Formula	Space group	System	Theory	Remark	Result	expt.
Cd1 Sb1	Pbca, orthorhombic	-	BLYP	-	formation energy -0.1 eV per atom	formation enthalpy -15.1 kJ/mol (298 K)
fluorite-type HgF$_{2}$	-	-	PBE0	-	calculated minimum vertical gap between the valence and conduction bands 3.63 eV	-
alpha-NbO2	I41/a	on the r2SCAN+rVV10 structure	r2SCAN meta-GGA	of the electrons alone, at long wavelengths	index of refraction (n) 3.14; double refraction 0.0490	-
Ca1 O11 Ta4	P6$_{3}$22, hexagonal	-	r²SCAN, corrected for spin-orbit coupling	-	formation energy -3.2 eV per atom	-
dimorphite (As$_{4}$S$_{3}$)	-	-	LAK	-	calculated band-gap energy 2.5 eV	-
Au2 Ti1	I4/mmm, tetragonal	-	SCAN	-	volume per atom 16 Å3/atom	volume 16.74 Å³/atom (diffraction)
delafossite CuFeO2	R-3m	-	r²SCAN+U	-	formation energy -1.3 eV per atom	formation enthalpy -127.3 kcal/mol (single crystal, 298 K)
Ca1 Mg1 Si1	Pnma, orthorhombic	-	r²SCAN+rVV10	-	energy of cohesion 3.46 eV per atom	-
rock-salt AgCl	-	-	PET-OMAD, Reuss's bound at 300 K, on a structure that the potential relaxed and DFT didn't	-	bulk modulus B$_{0}$ 51 GPa	bulk modulus 44 GPa
Ir1 Nb3	Pm$\bar{3}$n, cubic	-	revPBE	-	volume per atom 17 Å3/atom	volume 16.89 Å³/atom (diffraction)
Be3 Mn4 O12 S1 Si3	P$\bar{4}$3n, cubic	-	DFT (PBE)	-	formation energy -2.2 eV per atom	-
Bi12 O20 Si1	I23, cubic	-	HSE06 hybrid DFT	-	calculated band-gap energy 3.7 eV	band gap 3.4 eV (80 K, photocurrent excitation)